tetragonal Ti5Co4Nb in P4/mmm by DFT (PBEsol) → formation enthalpy -0.32 eV per atom
monoclinic GaAl2Ir3Sr3Ba3 in Cm, -0.8% uniaxial strain parallel to [010] by r2SCAN+D3(BJ)-ATM+SOC → average DOS within approximately ±0.4 eV of the Fermi level 0.761 states/eV per atom
orthorhombic LuSe5 in Cmcm, biaxial ε∥ = -3%, (010) plane by rev-vdW-DF2 → average DOS within approximately ±0.4 eV of the Fermi level 0.418 states/eV per atom, elastic strain energy 16.65 meV per atom, half-trace of the in-plane stress tensor (compression negative) -3.627 GPa
rhombohedral Bi2ZnTe in R3m, same cell size and shape as ZnSb2Te by BEEF-vdW → K0 36 GPa
triclinic C2H7N3O2 in P-1, pressurized to 2 GPa by HSE06+D3(BJ) → lowest zone-center optical phonon frequency (negative if imaginary) 80.32 1/cm
orthorhombic PdNiLa4N4 in Cmmm, biaxial ε∥ = +3.6%, (001) plane by r2SCAN meta-GGA → average volume per atom 18.3 Å^3/atom
monoclinic Ni2FeTe4 in C2/m by rMS-RPBEl → net magnetization 0.13 Bohr magnetons per atom
tetragonal ZnAu5Ba in I-4m2 by vdW-DF-cx (remark: doubtful: it includes the strain energy of another functional's geometry) → formation enthalpy -0.39 eV per atom
L12 PtNi3 in Pm-3m by DFT (PBEsol) → local orbital moment on the most magnetic species 0.024 μB
orthorhombic Al2PtCo3Cu2 in Pmmm, same cell size and shape as Ir2Co3PtAl2 by PBEsol+DMFT → largest lasting magnetic moment of any d shell in the paramagnetic regime 1.375 μB, maximum short-time (τ = 0) d-shell moment 1.752 μB, QP mass enhancement 3.503
monoclinic C8H20Cl4Se2Sn in P2_1/c, pressurized to 2 GPa by SG4 → CBM effective mass 1.90 m₀
distorted-rutile NbO2 in I4_1/a, biaxial ε∥ = -1%, (001) plane by MACE-MPA-0 (machine-learned potential) (remark: without LO-TO splitting) → highest Γ-point phonon frequency 648 1/cm
orthorhombic Ta2Sn3Zr3N2 in Fmmm by HSE06 hybrid DFT → average volume per atom 18.2 Å^3/atom
monoclinic TiScNa2S4 in P2/m by DFT (PBEsol) → net magnetization 0.09 Bohr magnetons per atom
rhombohedral SbAlO3 in R3m by DFT-LDA → CBM effective mass 0.42 m₀
monoclinic Zn8Pd3 in C2/m by PET-OMat-S (machine-learned potential) → K0 111 GPa
orthorhombic Ni3SrB in Imma by PBEsol+SOC → theoretical energy gap 0.00 eV
trigonal NiCo2NbSi5 in P3m1, +0.5% uniaxial strain parallel to [1-100] by r2SCAN meta-GGA → mean transverse normal strain -0.145 %
La3RhAl3Sn2 in P-62m by PET-MAD-S 1.6 (machine-learned potential) (remark: without LO-TO splitting) → highest Γ-point phonon frequency 286 1/cm
HfSi4C3Ge2 in Imm2 by LAK → average DOS within approximately ±0.2 eV of the Fermi level 0.207 states/eV per atom
cubic perovskite NiKF3, biaxial ε∥ = +1.5%, (001) plane by DFT (PBEsol) (remark: doubtful) → hole effective mass (harmonic mean over directions) 8.010 m₀
hexagonal TaTi5 in P-62m, +2.4% [0001] uniaxial strain, lateral dimensions fixed by HSE06 hybrid DFT → theoretical energy gap 0.00 eV
cubic Cu7Au in Fm-3m by MACE-MPA-0 (machine-learned potential) → formation enthalpy 0.00 eV per atom
rhombohedral As4Te2S in R-3m by HSE06+D3(BJ) → average volume per atom 22.5 Å^3/atom
rhombohedral Bi4Ba3O9 in R32 by r2SCAN meta-GGA → CBM effective mass 1.84 m₀
trigonal Fe4SrBaO8 in P-31m by r2SCAN meta-GGA (remark: not the ground state) → average volume per atom 15.1 Å^3/atom; vs expt.: volume 14.62 Å³/atom (diffraction)
trigonal Sn3Sb2Se6 in P-31m by r2SCAN meta-GGA → formation enthalpy -0.28 eV per atom
trigonal Zn3Cd3S2Se4 in P3m1 by N12 → CBM effective mass 0.11 m₀
anatase (TiO2), biaxial ε∥ = +1%, (001) plane by r2SCAN meta-GGA → average volume per atom 11.5 Å^3/atom; vs expt.: unstrained TiO2 (I41/amd): volume 12.01 Å³/atom (diffraction)
RhPtAl2 in Fm-3m by HSE12s → average DOS within approximately ±0.2 eV of the Fermi level 0.491 states/eV per atom, average electron speed at the Fermi level 6.827 10⁵ m/s
monoclinic W8Ta2Hf in C2/m, -0.75% uniaxial strain parallel to [001] by HSE06 hybrid DFT → average volume per atom 16.5 Å^3/atom
orthorhombic Cs4Ag2PBi in Amm2 by DFT (PBEsol) → formation enthalpy -0.32 eV per atom